| crystal | symmetry | system | theory | remark | bulk modulus [GPa] | experimental value |
|---|---|---|---|---|---|---|
| α-NaOH | Cmcm | - | DFT-PBEsol | - | 30 | - |
| Mn2FeSi | Fm-3m | - | SevenNet-l3i5 (machine-learned potential) | not the ground state | 216 | - |
| HfTi5C3N3 | Pm | - | GFN1-xTB (tight binding) | - | 230 | - |
| L10 FePt | P4/mmm | - | EAM (force field) | - | 214 | FePt (L1_0 tetragonal, P4/mmm): bulk modulus 231 GPa (300 K, high-pressure synchrotron powder XRD) |
| In2Ga4AlN7 | Imm2 | - | PET-OMat-S+D3(BJ) (machine-learned potential) | - | 162 | - |
| Al6PAs3Sb2 | Cm | - | PET-OMAD-S (machine-learned potential) | - | 63 | - |
| TaNbWC3 | P-62m | - | PET-OMat-S (machine-learned potential) | - | 283 | - |
| fluorite-type MgF2 | Fm-3m | - | DFT-PBEsol | - | 113 | MgF2 (P42/mnm): bulk modulus 99.1 GPa |
| normal spinel Mg2SnO4 | Fd-3m | - | MACE-MPA-0 (machine-learned potential) | - | 148 | - |
| cubic Laves phase LuAl2 | Fd-3m | - | DFT-PBE | - | 84 | - |
| BeSeO4 | I-4 | - | DFT-PBEsol | - | 30 | - |
| indium(III) antimonide (InSb) | F-43m | constrained to the GaSb lattice | DFT-PBE | - | 87 | unstrained InSb (zincblende, F-43m): bulk modulus 45.6 GPa (ultrasonic) |
| TiNbCoAl3 | Amm2 | - | SevenNet-0 (machine-learned potential) | doubtful: it relaxed to a cell whose proportions differ from the given one's by over 8% | 150 | - |
| Li2Al2Se3Te | C2 | - | PET-MAD-S 1.6+D3(BJ) (machine-learned potential) | - | 38 | - |
| ordered AlP0.5As0.5 | R3m | - | PET-OMat-S+D3(BJ) (machine-learned potential) | - | 81 | - |
| tin(II) sulfide (SnS) | Fm-3m | constrained to the PbS lattice | DFT (LDA) | - | 51 | SnS (Pnma): bulk modulus 36.6 GPa (synchrotron powder XRD under pressure) |